Q: What does rVV10 give for a two-dimensional structure of monoclinic Sn2Zr2S7Se (#6) (1 ML) (remark: doubtful)?
A: The CBM depth below vacuum is 6.29 eV.

Q: What does DFT-r2SCAN give for the orthorhombic GdSeO3Cl (010) surface (#62) (3.5 Å thick layer)?
A: The CBM depth below vacuum is 3.19 eV.

Q: What does DFT-PBEsol give for the monoclinic Zr2Sc2O7 (110) surface (#12) (5.3 Å thick layer)?
A: The CBM depth below vacuum is 2.98 eV.

Q: What does DFT-PBEsol give for the hexagonal SrTe (10-10) surface (#194) (11.9 Å thick layer)?
A: The CBM depth below vacuum is 3.40 eV.
Experimentally, SrTe (Fm-3m) has an electron affinity of 2.4 eV (temperature dependence of conductivity and thermionic emission).